DFT results

Q: What does BEEF-vdW give for the Mo6Ta(10-11) surface (#166) (7.6 Å slab) (remark: doubtful: it includes the strain energy of another functional's geometry)?
A: The surface energy is 3.24 J/m².

Task: estimate the DFT (r2SCAN) result for a neutral In self-interstitial in In3PtMg12 (#123) (supercell of 32 atoms).
Answer: density of states within about 0.4 eV of the Fermi level 0.371 states/eV per atom

Task: estimate the rVV10 result for a sheet of AuNbS3 (P21/m) (2 layers).
Answer: ionization potential 5.74 eV

Task: estimate the rev-vdW-DF2 result for the Nb5Ta6(100) surface (#12) (17.6 Å slab) (remark: doubtful: it includes the strain energy of another functional's geometry).
Answer: surface energy 2.77 J/m²

Q: What does DFT (r2SCAN) give for a neutral Ca-on-Na antisite defect in InCa3Na3P4 (#186) (supercell of 44 atoms)?
A: The mean outward shift of the defect site's first shell of neighbours is -0.008 Å and the largest shift of a host atom is 0.145 Å.

Q: What does rev-vdW-DF2 give for a neutral Te vacancy defect in SrTe2 (#140) (supercell of 48 atoms)?
A: The calculated widest gap near the Fermi level is 0.333 eV and the calculated gap between filled and empty levels is 0.333 eV.

Task: estimate the DFT (PBEsol) result for Pd substituting for Ir in TiFeIrIn (F-43m) (1 in 8).
Answer: lattice constant a 6.151 Å, mean distance from the doped site to its 8 nearest neighbours 2.673 Å and change in volume per atom 0.309 %

Q: What does DFT (r2SCAN) give for a Zn-on-Mg substitution in Zr2MgN3 (#62) (1-in-8 replacement)?
A: The lattice constant a is 6.401 Å, the lattice constant b is 4.529 Å, the lattice constant c is 9.582 Å, the mean distance from the doped site to its 6 nearest neighbours is 2.292 Å and the change in volume per atom is 0.019 %.

Q: What does DFT (r2SCAN) give for Ta2Sc4B3C (#1)?
A: The calculated band gap is 0.00 eV.

Task: estimate the sX-LDA result for the Sc2SbBi(010) surface (#57) (3.6 Å slab) (remark: doubtful: this k-mesh is coarse for a metal).
Answer: electron affinity 4.78 eV

Q: What does vdW-DF-cx give for an As-on-N substitution (site 2 of 3) in In5ScN6 (#157) (1-in-18 replacement)?
A: The calculated widest gap near the Fermi level is 0.418 eV and the calculated gap between filled and empty levels is 0.418 eV.

Q: What does N12-SX give for the SrSiAs2(110) surface (#122) (12.6 Å slab)?
A: The electron affinity is 2.64 eV.

Q: What does DFT (r2SCAN) give for Ta substituting for Nb (site 3 of 6) in Nb3S5 (P1) (1 in 12)?
A: The substitution energy is 0.17 eV.

Q: What does DFT (r2SCAN) give for a Cl-on-Te substitution in titanium(II) telluride (#62) (1-in-16 replacement)?
A: The density of states within about 0.4 eV of the Fermi level is 0.665 states/eV per atom.

Q: What does rev-vdW-DF2 give for the ordered Cd0.8Zn0.2Te(010) surface (#8) (9.0 Å slab)?
A: The electron affinity is 3.91 eV.

Q: What does DFT (r2SCAN) give for the (110) surface of GdPd2In (Fm-3m) (9.5 Å film) (remark: doubtful: it includes the strain energy of another functional's geometry)?
A: The surface energy is 0.93 J/m².

Task: estimate the DFT (PBEsol) result for GaAl3La4O12 (#2).
Answer: static permittivity 27.6

Q: What does hybrid DFT (HSE06) give for a (001)-oriented slab of dizirconium carbide (~9 Å thick, outermost Zr replaced by Ti)?
A: The calculated band gap is 0.00 eV.

Q: What does mBEEF give for a Lu-on-Sc substitution (next to 3 Sb, 2 Sc and 3 Te) in Sc10Sb3Te3 (#189) (1-in-20 replacement) (remark: doubtful: it includes the strain energy of another functional's geometry)?
A: The substitution energy is 0.28 eV.

Q: What does DFT (PBEsol) give for the LuLiSTe(11-20) surface (#156) (10.2 Å slab)?
A: The ionization potential is 5.04 eV.

Task: estimate the DFT (LDA) result for the SnY2C(11-20) surface (#194) (7.2 Å slab) (remark: doubtful).
Answer: density of states within about 0.2 eV of the Fermi level 0.502 states/eV per atom

Measurements on undoped Ta4CaO11 (P6322) find a band gap of 4.5 eV (optical transmission).
Task: estimate the hybrid DFT (HSE06) result for a Se-on-O substitution (site 3 of 3) in calciotantite (Ta4CaO11) (1-in-22 replacement).
Answer: calculated widest gap near the Fermi level 3.123 eV and calculated gap between filled and empty levels 3.123 eV

Q: What does N12 give for a (100)-oriented slab of AlGa2Ta (~11 Å thick ({110} of the parent tetragonal lattice))?
A: The work function is 4.01 eV.

Q: What does DFT (r2SCAN) give for a neutral Pd vacancy defect in Pd2Ta3 (#139) (25-atom cell, Pd-rich growth conditions)?
A: The defect formation energy is 2.29 eV.